trigonal GaInBP3 [#156]
functional: MN15
computed E_g: 2.53 eV

tetragonal NiPd2Hf [#139]
functional: HSE06
DOS within ~0.2 eV of E_F: 0.311 states/eV per atom
⟨v_F⟩: 6.087 10⁵ m/s

cubic IrVSb [#216], under an applied pressure of 2.5 GPa
functional: LDA
volume: 17.7 A^3/atom

monoclinic Bi2S3 (bismuth sulfide) [#11]
functional: PBEsol
wavenumber of the lowest-lying optical phonon at the Brillouin zone centre (negative if imaginary): 40.04 cm⁻¹

delafossite silver indium oxide [#166]
functional: optB88-vdW
volume: 15.1 A^3/atom
expt.: volume = 14.63 Å³/atom (diffraction)

tetragonal TiZrGe [#139]
functional: PBEsol
DOS within ~0.2 eV of E_F: 0.912 states/eV per atom
Voigt–Reuss–Hill shear modulus: 67.51 GPa
VRH Young's modulus: 173.9 GPa
orientationally averaged unscreened plasma frequency: 3.838 eV
in-plane Drude plasma frequency: 4.004 eV
Drude plasma energy ħω_p along the c axis: 3.485 eV

TaTiZn4 [Pmmm]
functional: SevenNet-l3i5 (machine-learned potential)
wavenumber of the lowest-lying optical phonon at the Brillouin zone centre (negative if imaginary): 80.99 cm⁻¹

C40 vanadium disilicide [#180], +1% equibiaxial strain in (11-20)
functional: MS0
DOS within ~0.2 eV of E_F: 0.541 states/eV per atom
E_strain: 3.963 meV atom⁻¹
average in-plane stress (tensile positive): 4.661 GPa

CuGaCl4 [I-4]
functional: LMBJ
remark: doubtful
hole effective mass (harmonic mean over directions): 9.107 m_0

monoclinic ordered KCuSe0.5S0.5 [#12]
functional: HSE06
ΔH_f: -0.84 eV/atom

orthorhombic Ga2In2N3Sb [#38]
functional: r²SCAN
remark: without LO-TO splitting
top zone-centre optical mode: 542 cm⁻¹

rhombohedral CSi7 [#146]
functional: r²SCAN
DOS within ~0.2 eV of E_F: 0.095 states/eV per atom

RbHg4P2Bi [R-3m]
functional: PBEsol
ΔH_f: -0.04 eV/atom

B2NP [P-4m2]
functional: PBEsol+D4
remark: doubtful
average high-frequency dielectric constant: 8.175
zero-frequency electronic refractive index (directional average): 2.859

monoclinic AlAg2 [#12]
functional: EAM (force field)
volume: 17.0 A^3/atom

wolframite-type scandium niobate
functional: r2SCAN0
computed E_g: 6.22 eV
expt.: band gap = 4.8 eV (monoclinic wolframite-type, powder, UV-vis diffuse reflectance)